DFT results

PBEsol run on Nb6AgHg3 (Amm2) finished: mean atomic volume = 18.2 Å3/atom
PET-OMat-S (machine-learned potential) run on tetragonal ZnPb2MgTe4 (I-4) finished: mean atomic volume = 39.6 Å3/atom
PET-OMat-S (machine-learned potential) run on hexagonal Co3V (P6_3/mmc) finished: mean atomic volume = 10.9 Å3/atom; vs experiment: Co3V (P6/mmm): volume = 11.21 Å³/atom (diffraction)
HSE06 run on tetragonal In2ScGaN4 (I-4m2) finished: mean atomic volume = 11.5 Å3/atom